{"formula": "trigonal ordered NbS₁.₅Se₀.₅", "sg": "P3m1, No. 156", "xc": "GFN1-xTB (tight binding)", "volume [Å³/atom]": 16}
{"formula": "Cd2HgZnS4", "sg": "P3m1", "xc": "r2SCAN meta-GGA", "lattice constant a [Å]": 4.068, "lattice constant c [Å]": 13.45, "density [g/cm³]": 5.332, "mean distance to the nearest neighbour [Å]": 2.470, "shortest distance from Cd to its first shell of neighbours [Å]": 2.525, "longest distance from Cd to its first shell of neighbours [Å]": 2.534}
{"formula": "monoclinic ordered MoS₀.₅SeTe₀.₅", "sg": "Cm, No. 8", "xc": "PBE+D3(BJ)", "volume [Å³/atom]": 20}
{"formula": "rhombohedral magnesium monosulfide", "sg": "R3m, No. 160", "xc": "PBE+D3(BJ)", "volume [Å³/atom]": 23, "experiment": "MgS (Fm-3m): volume = 17.61 Å³/atom (diffraction)"}
{"formula": "monoclinic Nb₃W₃Co₆Ag", "sg": "Cm, No. 8", "xc": "DFT (PBEsol)", "energy of formation [eV/atom]": 0.0}
{"formula": "Hf3Zr3AlPb", "sg": "R-3", "xc": "r2SCAN meta-GGA", "calculated band gap [eV]": 0.0}
{"formula": "MoSeTe", "case": "nanosheet", "xc": "r2SCAN meta-GGA", "remark": "doubtful", "electron affinity [eV]": 3.4}
{"formula": "tetragonal tungstia", "sg": "P4/nmm, No. 129", "case": "-1% (001) biaxial strain", "xc": "DFT (PBEsol)", "remark": "doubtful", "mean electron mass [m_e]": 0.24, "experiment": "unstrained WO3 (P21/c): electron mass = 0.9 m_e (298 K, approximate value)"}
{"formula": "monoclinic Cu₆SnMoS₈", "sg": "Pm, No. 6", "case": "-1% (001) biaxial strain", "xc": "DFT (PBEsol)", "longest distance from Sn to its first shell of neighbours [Å]": 2.423, "strain normal to the (001) plane [%]": 1.168}
{"formula": "MgZn4O5", "sg": "I-4", "case": "-2% biaxial strain in the (001) plane", "xc": "MACE-MPA-0 (machine-learned potential)", "volume [Å³/atom]": 12}
{"formula": "rhombohedral ordered Na₀.₅Li₀.₅NbO₃", "sg": "R3, No. 146", "xc": "HSE03", "calculated smallest direct gap [eV]": 4.409}
{"formula": "monoclinic HfMoCN", "sg": "Pm, No. 6", "case": "+1.5% biaxial strain parallel to (001), zero out-of-plane strain", "xc": "DFT (PBE)", "density of states within about 0.4 eV of the Fermi level [states/eV per atom]": 0.355}
{"formula": "wurtzite-derived zinc silicon nitride", "case": "pressure: 10 GPa", "xc": "DFT-LDA", "volume [Å³/atom]": 10}
{"formula": "Y3In2Al2GaN8", "sg": "Cm", "case": "+2.4% uniaxial strain along [100], other dimensions held", "xc": "DFT-LDA", "hole mass (harmonic mean over directions) [m_e]": 1.226}
{"formula": "tetragonal ordered Mg₀.₂₅Zn₀.₇₅Te", "sg": "I4̄2m, No. 121", "case": "-0.8% strain applied along the [110] axis", "xc": "PET-MAD-S 1.6 (machine-learned potential)", "energy relative to the unstrained cell [meV/atom]": 0.314, "uniaxial stress, positive in tension [GPa]": -0.434}
{"formula": "orthorhombic ordered TlGaSe₀.₅Te₁.₅", "sg": "Fmm2, No. 42", "xc": "HSE06 hybrid DFT", "calculated band gap [eV]": 0.7}
{"formula": "CuAu-I ordered In₀.₅Ga₀.₅As", "xc": "DFT (PBE)", "remark": "without LO-TO splitting", "top optical phonon [cm-1]": 229}
{"formula": "tetragonal YInF₆", "sg": "P4/mmm, No. 123", "xc": "DFT (PBEsol)", "lowest optical phonon at the zone centre (negative if imaginary) [cm⁻¹]": 35.95, "mean electronic relative permittivity": 2.081, "long-wavelength refractive index (mean over directions)": 1.443, "birefringence (extraordinary less ordinary index)": -0.006}
{"formula": "cubic sodium hexafluorophosphate", "sg": "Fm3̄m, No. 225", "xc": "PBE0@PBE", "calculated smallest direct gap [eV]": 10.49}
{"formula": "hexagonal Ga₃NSe₃", "sg": "P6̄2m, No. 189", "case": "pressure: 3 GPa", "xc": "PET-OMat-S+D3(BJ) (machine-learned potential)", "volume [Å³/atom]": 23}
{"formula": "cubic AuZn₃", "sg": "Pm3̄m, No. 221", "xc": "DFT (PBE)", "Drude plasma energy (mean over directions) [eV]": 9.149, "resistivity times mean free path, ρλ (mean over directions) [10⁻¹⁶ Ω m²]": 8.296, "Poisson's ratio (Hill average)": 0.437, "longitudinal speed of sound in a polycrystal [km/s]": 3.253, "transverse speed of sound in a polycrystal [km/s]": 1.091, "elastic Debye temperature [K]": 148.0}
{"formula": "ZrS2", "sg": "Pca21", "xc": "r2SCAN meta-GGA", "density [g/cm³]": 4.250, "mean distance to the nearest neighbour [Å]": 2.540, "lattice constant a [Å]": 6.431, "lattice constant b [Å]": 6.107, "lattice constant c [Å]": 6.181, "mean distance from the Zr site to its 7 nearest neighbours [Å]": 2.633, "experiment": "ZrS2 (phase not stated): density = 3.87 g/cm³ (hexagonal)"}
{"formula": "monoclinic ordered HfTa₀.₅Nb₀.₅C₂", "sg": "C2/m, No. 12", "case": "-1.5% (001) biaxial strain", "xc": "r2SCAN meta-GGA", "volume [Å³/atom]": 11}
{"formula": "K3CoV2O8", "sg": "C2/m", "xc": "r2SCAN meta-GGA", "net moment [μB/atom]": 0.3}